[PET-MAD-S 1.6 (machine-learned potential)] YPdGe [F-43m]: lowest q = 0 optical phonon frequency ν_opt (minus sign if imaginary) = 130.0 cm-1
[r2SCAN] InGa5As6 [P3m1], -2% uniaxial strain along [0001]: lowest q = 0 optical phonon frequency ν_opt (minus sign if imaginary) = 34.83 cm-1
[PET-OMat-S (machine-learned potential)] Zn2SeTe [R3m], +1% biaxial strain in the (0001) plane: lowest q = 0 optical phonon frequency ν_opt (minus sign if imaginary) = 42.88 cm-1
[PBE] Ta2Ba2O7 [No. 227]: lowest q = 0 optical phonon frequency ν_opt (minus sign if imaginary) = -62.35 cm-1, signed birefringence (nε − nω) = 0.000
[LDA] SnPb [No. 166], (10-10)-plane biaxial strain: -1.5%: lowest q = 0 optical phonon frequency ν_opt (minus sign if imaginary) = 33.05 cm-1
[PET-MAD-S 1.6 (machine-learned potential)] WMoO6, sheet: lowest q = 0 optical phonon frequency ν_opt (minus sign if imaginary) = 59.11 cm-1
[LDA] MoSnSe4 [P2/m]: lowest q = 0 optical phonon frequency ν_opt (minus sign if imaginary) = 15.57 cm-1
[LDA] chalcopyrite GaAgS2: lowest q = 0 optical phonon frequency ν_opt (minus sign if imaginary) = 27.77 cm-1
[MACE-MPA-0 (machine-learned potential)] AlBi2LaO6 [No. 146]: lowest q = 0 optical phonon frequency ν_opt (minus sign if imaginary) = 69.50 cm-1
[PET-MAD-S 1.6 (machine-learned potential)] MoWTaN3 [No. 146], (0001)-plane biaxial strain: -0.75%: lowest q = 0 optical phonon frequency ν_opt (minus sign if imaginary) = 158.6 cm-1
[PBE] WNa2O4 [No. 63]: lowest q = 0 optical phonon frequency ν_opt (minus sign if imaginary) = 33.99 cm-1
[PBE+D3(BJ)] AlBNAs [No. 187], under 1.5 GPa: lowest q = 0 optical phonon frequency ν_opt (minus sign if imaginary) = -96.64 cm-1
[PET-OMat-S (machine-learned potential)] HgZnSTe [R3m]: lowest q = 0 optical phonon frequency ν_opt (minus sign if imaginary) = 29.05 cm-1
[PET-OMat-S+D3(BJ) (machine-learned potential)] Hf3S5Te, sheet, +1.5% biaxial strain in its plane: lowest q = 0 optical phonon frequency ν_opt (minus sign if imaginary) = 49.41 cm-1
[PBEsol] EuSn3 [Pm-3m] (remark: not the ground state): lowest q = 0 optical phonon frequency ν_opt (minus sign if imaginary) = 53.53 cm-1
[PET-MAD-S 1.6 (machine-learned potential)] NiPtHf2Ge2 [No. 115], (001)-plane biaxial strain: +2%: lowest q = 0 optical phonon frequency ν_opt (minus sign if imaginary) = 92.61 cm-1
[PET-OMAD-S (machine-learned potential)] PbSn2Si5 [No. 35]: lowest q = 0 optical phonon frequency ν_opt (minus sign if imaginary) = 42.65 cm-1
[PET-OMAD-S (machine-learned potential)] TiPt2Si [No. 26]: lowest q = 0 optical phonon frequency ν_opt (minus sign if imaginary) = 68.47 cm-1
[PBE] TiHfY2O7 [No. 8]: lowest q = 0 optical phonon frequency ν_opt (minus sign if imaginary) = 32.61 cm-1
[PET-OMat-S+D3(BJ) (machine-learned potential)] ordered In0.25Ga0.75Se0.5S0.5 [No. 156]: lowest q = 0 optical phonon frequency ν_opt (minus sign if imaginary) = 21.15 cm-1
[GFN1-xTB (tight binding)] ordered Ge0.25Si0.75 [No. 115], (100)-plane biaxial strain: +1.2%: lowest q = 0 optical phonon frequency ν_opt (minus sign if imaginary) = 103.9 cm-1
[PBEsol] Zr2N2O [No. 139], under 4.5 GPa: lowest q = 0 optical phonon frequency ν_opt (minus sign if imaginary) = 136.3 cm-1
[PBEsol] α-cristobalite SiO2 [No. 92]: lowest q = 0 optical phonon frequency ν_opt (minus sign if imaginary) = 45.13 cm-1, relative permittivity εr (electronic contribution, averaged over directions) = 2.253, long-wavelength index of refraction (isotropic average) = 1.501, signed birefringence (nε − nω) = -0.004; vs experiment: electronic permittivity 2.2 (along c), refractive index 1.48 (cristobalite, average index), size of the birefringence 0.003 (α-cristobalite, at 589 nm, approximate value)
[vdW-DF2] Li3As [No. 194]: lowest q = 0 optical phonon frequency ν_opt (minus sign if imaginary) = 79.69 cm-1